Compound & Space group & Functional & Volume [Å^3/atom] & experiment \\
\hline
Er2TeO6 & P42/mnm & HSE06 & 13.2 & - \\
CdZn8Fe3(PO4)8 & P-1 & r²SCAN+U & 12.3 & - \\
1T-SiTe2 & P-3m1 & r²SCAN+D4 & 28.1 & - \\
lithium orthothiosilicate & Cmcm & r²SCAN+rVV10 & 17.9 & - \\
Sr7SnW16O48 & Cm & r²SCAN+U & 14.4 & - \\
MgPd3 & I4/mmm & BEEF-vdW & 16.1 & - \\
lithium iodide & P63mc & r²SCAN+rVV10 & 32.1 & LiI (Fm-3m): volume = 27.00 Å³/atom (diffraction) \\
AgZn2InS4 & I-4 & HSE06 & 22.2 & - \\
ZnTiNb2O8 & C2/c & r²SCAN+rVV10 & 10.9 & - \\
tantalum monosulfide & P-6m2 & r²SCAN+rVV10 & 15.2 & - \\
Sc2Rh3Ga & P-3m1 & r2SCAN & 15.4 & - \\
Ca2Rh3Sn5 & Cmc21 & r2SCAN & 21.3 & - \\
Hf3MnN & Cmcm & r2SCAN & 16.4 & - \\
BaInBi & P3m1 & r²SCAN+rVV10 & 37.1 & - \\
β-VTeO4 & P21/c & r²SCANh & 13.5 & volume = 12.78 Å³/atom (diffraction) \\
LiMgPdSn-type VFeCoAl & - & r2SCAN & 11.8 & - \\